{"formula": "double perovskite LiLa2RuO6", "case": "(0 1 0) facet, 11.6 Å slab", "xc": "r2SCAN+D3(BJ)-ATM", "remark": "not the ground state", "magnetization M [μ_B/atom]": 0.30}
{"formula": "Ta3NbS8", "sg": "Pmm2", "case": "Se substituting for S (site 1 of 4), 1 in 16", "xc": "PBE+D3(BJ)", "length of lattice vector a [angstrom]": 3.309, "unit cell dimension b [angstrom]": 11.69, "unit-cell edge length c [angstrom]": 5.728, "⟨d⟩ from the doped site to its 3 NNs [angstrom]": 2.595, "volume change per atom [%]": 0.838}
{"formula": "MnBi2S4", "sg": "R-3m", "case": "two-dimensional structure, 1L", "xc": "LDA", "largest single-site spin moment (m_max) [μ_B]": 4.655}
{"formula": "PtTe", "sg": "R-3m", "case": "Br substituting for Te, under +1% of biaxial strain in the (0001) plane, 1 in 14", "xc": "PW91", "remark": "doubtful: it includes the strain energy of another functional's geometry", "ΔE_sub [eV]": -0.05}
{"formula": "AlIn5Te3Se3", "case": "two-dimensional structure", "xc": "r²SCAN", "remark": "doubtful", "ionization potential [eV]": 5.75}
{"formula": "HfSnSe4", "sg": "P2/m", "xc": "rev-vdW-DF2", "mean density of states in a window of roughly ±0.2 eV centred on E_F [states/eV per atom]": 0.280}
{"formula": "alpha-tungsten trioxide", "sg": "P4/nmm", "case": "neutral Cu_i, 32-atom simulation cell, O-rich chemical potentials", "xc": "WC", "remark": "doubtful: it includes the strain energy of another functional's geometry", "E_form [eV]": 1.26}
{"formula": "Hf3SnS8", "sg": "P-3m1", "case": "neutral H interstitial, 36-atom cell, from the pure elements", "xc": "MACE-MPA-0 (machine-learned potential)", "remark": "doubtful: it includes the strain energy of another functional's geometry", "E_form [eV]": 0.50}
{"formula": "lithium metatitanate", "sg": "C2/c", "case": "(0 1 0) facet, 8.6 Å slab", "xc": "revPBE", "E_vac − E_CBM [eV]": 4.03}
{"formula": "AlB2-type HfB2", "sg": "P6/mmm", "case": "Al substituting for B, under +1.6% of biaxial strain in the (0001) plane, 1 in 16", "xc": "GGA-PBE", "mean density of states in a window of roughly ±0.4 eV centred on E_F [states/eV per atom]": 0.089}
{"formula": "L12 Fe3Ni", "xc": "EAM (force field)", "V/N [Å3/atom]": 11.6}
{"formula": "GaAl2N3", "sg": "Imm2", "case": "(0 1 0) facet, 18.7 Å slab", "xc": "HSE06@PBE", "E_vac − E_CBM [eV]": 2.90}
{"formula": "Li2TaNbO6", "sg": "R3", "case": "neutral V_Nb, vs. pure elements, 40 atoms/cell", "xc": "GGA-PBE", "E_form [eV]": 16.00}
{"formula": "Hf4TiSe10", "sg": "C2/m", "xc": "PBE+D3(BJ)", "ΔE_f [eV/atom]": -1.28}
{"formula": "SrCa2PbO", "sg": "P4/mmm", "xc": "PBE+D3(BJ)", "V/N [Å3/atom]": 24.0}
{"formula": "InGaAl2N4", "sg": "P-42m", "case": "Zn_Al, Zn doping level: 6.25%", "xc": "GGA-PBE", "remark": "doubtful: the moment doesn't fit the electron count, so bands are partly filled on this k-mesh", "cell spin magnetic moment [μ_B]": 0.754, "largest single-site spin moment (m_max) [μ_B]": 0.073}
{"formula": "In2Ga2SSe3", "sg": "P3m1", "xc": "PBE+D3(BJ)", "length of lattice vector a [angstrom]": 3.852, "unit-cell edge length c [angstrom]": 16.26}
{"formula": "HfPtSe3Te", "case": "sheet", "xc": "GGA-PBEsol", "remark": "doubtful", "mean density of states in a window of roughly ±0.4 eV centred on E_F [states/eV per atom]": 0.184}
{"formula": "ordered Ga0.5Al0.5P", "sg": "R3m", "case": "neutral V_P (next to 1 Al and 3 Ga), 28-atom supercell", "xc": "rSCAN", "cell spin magnetic moment [μ_B]": 1, "largest single-site spin moment (m_max) [μ_B]": 0.089}
{"formula": "gallium oxide", "case": "film, in (100) orientation,, ca. 12 Å thick", "xc": "GGA-PBEsol", "E_vac − E_CBM [eV]": 4.88}
{"formula": "vanadium", "sg": "Im-3m", "case": "(1 1 0) facet, 12.6 Å slab", "xc": "GGA-PBE", "mean density of states in a window of roughly ±0.2 eV centred on E_F [states/eV per atom]": 1.631}
{"formula": "strontium nickel molybdate", "sg": "I4/m", "case": "neutral Mo_Ni, 40-atom supercell", "xc": "GGA-PBEsol", "mean radial shift ⟨Δr⟩ of the defect's first neighbours (negative if inward) [angstrom]": -0.042, "largest displacement of a host atom [angstrom]": 0.084}
{"formula": "PbSnBr4", "sg": "C2/m", "case": "two-dimensional structure, thickness of 2 layers", "xc": "HSE06@PBE", "calculated E_g [eV]": 2.96}
{"formula": "α-platinum dioxide", "sg": "P-3m1", "case": "two-dimensional structure, thickness of 4 layers", "measured": "PtO2 (P-3m1): band gap = 1.8 eV (nanostructure, quoted from Jin et al.)", "xc": "HSE06@PBE", "calculated E_g [eV]": 2.91}